Computed values

Calculations on wurtzite AlN (P63mc) (+1.6% uniaxial strain along [0001]) with LDA (remark: without LO-TO splitting) yield a maximum zone-center phonon frequency (no LO-TO splitting) of 720 1/cm. In experiments on AlN (F-43m), the highest zone-centre phonon is 646 cm⁻¹ (film, infrared spectroscopic ellipsometry). With PBEsol, we obtain for VCoSi (F-43m) (+1% biaxial strain in the (001) plane) (remark: without LO-TO splitting) a maximum zone-center phonon frequency (no LO-TO splitting) of 373 1/cm. With LDA, we obtain for δ′-LiAl3 (Pm-3m) (remark: without LO-TO splitting) a maximum zone-center phonon frequency (no LO-TO splitting) of 380 1/cm. With GFN1-xTB (tight binding), we obtain for Al3P2As (P3m1) (on the lattice of Ga3P2As) (remark: without LO-TO splitting) a maximum zone-center phonon frequency (no LO-TO splitting) of 372 1/cm. With GFN1-xTB (tight binding), we obtain for Ga4AlP5 (I-4) (remark: without LO-TO splitting) a maximum zone-center phonon frequency (no LO-TO splitting) of 379 1/cm. With MACE-MPA-0 (machine-learned potential), we obtain for SrSnTi<sub>2</sub>O<sub>6</sub> (P4/mmm) (remark: without LO-TO splitting) a maximum zone-center phonon frequency (no LO-TO splitting) of 684 1/cm. With PBE+D3(BJ), we obtain for Al2TeSe (R3m) (remark: without LO-TO splitting) a maximum zone-center phonon frequency (no LO-TO splitting) of 447 1/cm. With PBE, we obtain for LaAlO<sub>3</sub> (I4/mcm) (+3% uniaxial deformation along [001]) (remark: without LO-TO splitting) a maximum zone-center phonon frequency (no LO-TO splitting) of 716 1/cm. With PET-OMat-S (machine-learned potential), we obtain for ZrTiN (Pmn21) (remark: without LO-TO splitting) a maximum zone-center phonon frequency (no LO-TO splitting) of 537 1/cm. Calculations on CuAu-type In<sub>0.5</sub>Ga<sub>0.5</sub>As (+1.5% uniaxial deformation along [110]) with AM05 (remark: without LO-TO splitting) yield a maximum zone-center phonon frequency (no LO-TO splitting) of 234 1/cm. With PET-OMAD-S (machine-learned potential), we obtain for BaAlGe (P-6m2) (remark: without LO-TO splitting) a maximum zone-center phonon frequency (no LO-TO splitting) of 337 1/cm. With PET-OMat-S (machine-learned potential), we obtain for AlB<sub>3</sub>P<sub>4</sub> (P-43m) (remark: without LO-TO splitting) a maximum zone-center phonon frequency (no LO-TO splitting) of 693 1/cm. With MACE-MPA-0 (machine-learned potential), we obtain for ordered AlAs<sub>0.25</sub>P<sub>0.75</sub> (P-43m) ((111)-plane biaxial strain: -0.75%) (remark: without LO-TO splitting) a maximum zone-center phonon frequency (no LO-TO splitting) of 410 1/cm. With RPBE, we obtain for a two-dimensional structure of C (remark: without LO-TO splitting) a maximum zone-center phonon frequency (no LO-TO splitting) of 1547 1/cm. With MACE-MPA-0 (machine-learned potential), we obtain for CsRbHfI<sub>6</sub> (F-43m) (remark: without LO-TO splitting) a maximum zone-center phonon frequency (no LO-TO splitting) of 143 1/cm. Calculations on GaAlNP (R3m) (at 10 GPa) with PBE (remark: without LO-TO splitting) yield a maximum zone-center phonon frequency (no LO-TO splitting) of 704 1/cm.